Q: What does PET-OMAD-S (machine-learned potential) give for InAl₂P₂As [No. 119]?
A: The formation energy per atom is -0.39 eV/atom.

Q: What does DFT-PBEsol give for rock salt cadmium(II) selenide?
A: The C44 is 25.24 GPa, the Poisson's ratio νH in the Hill approximation is 0.315, the polycrystalline longitudinal sound velocity is 3.970 km s⁻¹, the transverse wave speed cT in a polycrystalline solid is 2.063 km s⁻¹ and the Debye temperature (elastic) is 244.0 K.
Experimentally, CdSe (P63mc) has a Poisson's ratio of 0.37, a longitudinal speed of sound of 3.68 km/s (polycrystal, 295 K, ultrasonic pulse-echo), a transverse speed of sound of 1.54 km/s (single crystal, 300 K, piezoelectrically active shear mode) and a Debye temperature of 180 K.

Task: estimate the HSE03 result for the calcium magnesium selenide CaMg₃Se₄ [No. 8].
Answer: computed E_gap 3.31 eV

Q: What does r²SCAN+rVV10 give for Cs2PbClI3Br2 [Fmm2] (remark: doubtful: the cell and its end members may not have kept one structure)?
A: The ΔE_mix vs. I4mm Cs₂PbClBr₅ and I4mm Cs₂PbClI₅ is 6.003 meV per atom.

Task: estimate the DFT-HSE06 result for intermetallic MgNiPdAl [No. 139].
Answer: formation energy per atom -0.71 eV/atom

Q: What does DFT-PBEsol give for intermetallic MoRuNiAl [No. 216] (remark: without LO-TO splitting)?
A: The highest Γ-point phonon frequency is 310 cm⁻¹.

Task: estimate the DFT-HSE06 result for the magnesium tungsten sulfide MgWS₄ [No. 13].
Answer: formation energy per atom -0.65 eV/atom

Q: What does DFT-r2SCAN give for In2Al5P3As4 [R3m] (-4.5% uniaxial strain along [0001])?
A: The minimum optical phonon frequency ω_min at the Γ point (imaginary modes negative) is 37.80 cm⁻¹, the mean electronic dielectric constant ε∞ is 8.416 and the orientationally averaged refractive index in the long-wavelength limit is 2.901.

Q: What does DFT-HSE06 give for the radium aluminum indium telluride RaAlInTe₄ [No. 23] (ε_[100] = -1.2%, uniaxial)?
A: The mean atomic volume is 38.4 Å3/atom.

Q: What does DFT-r2SCAN give for intermetallic ZrVIr [No. 74]?
A: The mean atomic volume is 16.4 Å3/atom.

Q: What does DFT-r2SCAN give for Na2BiOF5 [I4mm] (remark: without LO-TO splitting)?
A: The highest Γ-point phonon frequency is 675 cm⁻¹.

Q: What does optB86b-vdW give for the scandium indium aluminum nitride ScInAl₂N₄ [No. 10]?
A: The computed E_gap is 1.86 eV.

Q: What does DFT-r2SCAN give for Sr₂Lu₂Cu₂Se₃S₃ [No. 8] (ε_[010] = +1.5%, uniaxial)?
A: The low-frequency dielectric constant is 15.0.

Task: estimate the SOGGA result for Ag₂HgSiS₃Se [No. 8].
Answer: me* 0.14 m_0

Task: estimate the PBEsol+SOC result for OsPdAs [F-43m].
Answer: minimum optical phonon frequency ω_min at the Γ point (imaginary modes negative) 189.1 cm⁻¹

Q: What does TASK give for Cd₂STe [No. 166] (pressurized to 2 GPa)?
A: The average DOS within approximately ±0.2 eV of the Fermi level is 0.148 states/eV per atom.

Task: estimate the DFT (LDA) result for the hafnium tin platinum sulfide HfSn₂PtS₈ [No. 12].
Answer: me* 0.38 m_0

Task: estimate the AM05 result for K2PdCl4 [P4/mmm].
Answer: computed E_gap 1.52 eV
Experimentally, it has an optical gap of 1.83 eV (single crystal, 8 K, optical absorption).

Task: estimate the HSE06+D3(BJ) result for 2H-tungsten disulphide (uniaxial [1-100] strain of +2%, laterally clamped).
Answer: computed E_gap 1.44 eV
Experiment gives unstrained WS2 (2H, P63/mmc) a band gap of 1.35 eV (single crystal, 300 K, indirect, optical absorption).

Q: What does PBEsol+DMFT give for intermetallic Mn₂CoNi₉ [No. 164]?
A: The maximum dynamically screened moment of a d shell in the paramagnetic state is 3.520 Bohr magnetons and the max. d-shell μ_inst is 3.682 Bohr magnetons.

Task: estimate the MACE-MPA-0 (machine-learned potential) result for the magnesium lead zinc telluride MgPb₅ZnTe₇ [No. 160].
Answer: mean atomic volume 42.2 Å3/atom

Q: What does DFT-PBEsol give for MgZn₇SSe₇ [No. 156] (remark: without LO-TO splitting)?
A: The highest Γ-point phonon frequency is 335 cm⁻¹.

Task: estimate the HISS result for intermetallic AuAgIn₃Sn [No. 25].
Answer: mean atomic volume 24.3 Å3/atom

Q: What does DFT-r2SCAN give for Ga₂AlInAs₃Sb [No. 8] (ε_biax = +2% in the (100) plane, all other strains zero)?
A: The ΔE vs. the undeformed cell is 9.726 meV per atom and the average in-plane stress (σxx + σyy)/2 (tensile > 0) is 2.903 GPa.